Within DFT-PBEsol, LaNiAl (space group P4/nmm) is found to have a lowest Γ-point phonon frequency excluding acoustic modes (imaginary reported as negative) of 93.90 1/cm, a phonon-limited basal-plane resistivity at 300 K of 56.07 micro-ohm cm, a c-axis electron-phonon resistivity at 300 K of 40.95 micro-ohm cm, a λ_ep of 0.668 and an electron mean free path (EMFP) at 300 K of 3.010 nm.
tetragonal LaAu4 (space group I4/mmm, No. 139) was studied in DFT-r2SCAN, where its lattice constant a equals 6.652 Å, its c lattice constant equals 4.914 Å, its calculated density equals 14.16 g/cm3, its average nearest-neighbour interatomic distance equals 2.775 Å and its average distance from Au to its 9 nearest neighbors equals 3.003 Å.
Rb2LiScF6 (space group Fm-3m) was studied in DFT-PBEsol (remark: without LO-TO splitting), where its top zone-centre optical mode equals 493 1/cm.
rhombohedral In5N2P3 (space group R3m, No. 160) was studied in DFT-r2SCAN (remark: without LO-TO splitting), where its top zone-centre optical mode equals 533 1/cm.
Bi4As2Se3 (space group P-3m1) was studied in optB86b-vdW, where its calculated direct gap E_g,dir equals 0.421 eV.
trigonal ZrPd2P2 (space group P-3m1, No. 164) was studied in PET-OMat-S (machine-learned potential), where its lowest Γ-point phonon frequency excluding acoustic modes (imaginary reported as negative) equals 117.8 1/cm.
Within DFT-r2SCAN, rhombohedral Ga3AlPAs3 (space group R3m, No. 160) is found to have a formation enthalpy of -0.5 eV per atom.
tetragonal Fr2CuCl5 (space group P4/mmm, No. 123) was studied in DFT-PBEsol, where its volume equals 33 Å^3/atom.
monoclinic PbSnSeS (space group C2/m, No. 12) was studied in MACE-MPA-0 (machine-learned potential), where its Voigt–Reuss–Hill shear modulus equals 21.35 GPa, its modulus of elasticity (Hill average) equals 55.80 GPa, its largest normal-mode wavenumber at the simulation cell's Brillouin-zone center equals 186.6 1/cm, its VRH Poisson's ratio equals 0.307, its polycrystalline longitudinal elastic wave velocity v_l equals 3.413 km/s and its isotropic aggregate V_S equals 1.801 km/s.
BaPdO3 (space group R-3) was studied in AM05, where its calculated bandgap equals 0.7 eV.
kesterite copper cadmium germanium selenide was studied in B1WC, where its volume equals 23 Å^3/atom.
orthorhombic W2IrRh (space group Cmmm, No. 65) was studied in BLYP, where its volume equals 16 Å^3/atom.
Within SCAN, cubic MgNiAgIn (space group F-43m, No. 216) is found to have a volume of 16 Å^3/atom.
Within optB88-vdW, IrNiGe4 (space group P4/mmm) is found to have a lowest Γ-point phonon frequency excluding acoustic modes (imaginary reported as negative) of 87.13 1/cm.
Within DFT-r2SCAN, Nb3Mo2Ru (space group P4/mmm) (on the lattice of V3Mo2Ru) is found to have an average nearest-neighbour interatomic distance of 2.620 Å and a mean distance between the niobium site and the 8 closest atoms of 2.629 Å.
In experiments on CuGaO2 (R-3m), the highest zone-centre phonon is 729 cm⁻¹ (rhombohedral delafossite, Raman spectroscopy). delafossite CuGaO2 (space group R-3m) was studied in DFT (LDA) (remark: without LO-TO splitting), where its top zone-centre optical mode equals 732 1/cm.